Calculated properties

NbTaVC3 (P-3m1), P-3m1 order with 0% unlike pairs by r2SCAN meta-GGA => V/N 10 Å3/atom
SnZrSe4 (P-3m1) by r2SCAN+D3(BJ) => V/N 26 Å3/atom
SnGe2Te3 (P1), P1 order with 56% unlike pairs by PET-OMat-S (machine-learned potential) => V/N 30 Å3/atom
magnesium metagermanate ilmenite, -0.75% uniaxial strain along [11-20] by PET-MAD-S 1.6 (machine-learned potential) => V/N 10 Å3/atom [expt.: unstrained MgGeO3 (R-3): volume = 9.67 Å³/atom (diffraction)]